| Compound | Symmetry | Case | Method | Remark | Highest-frequency Γ mode without LO–TO splitting [cm^-1] | experiment |
|---|---|---|---|---|---|---|
| palladium diselenide (PdSe2) | Pa-3, No. 205 | under 16 GPa | PBEsol | without LO-TO splitting | 257 | PdSe2 (orthorhombic puckered pentagonal layered, Pbca) at ambient pressure: highest zone-centre phonon 271.5 cm⁻¹ (300 K, Raman) |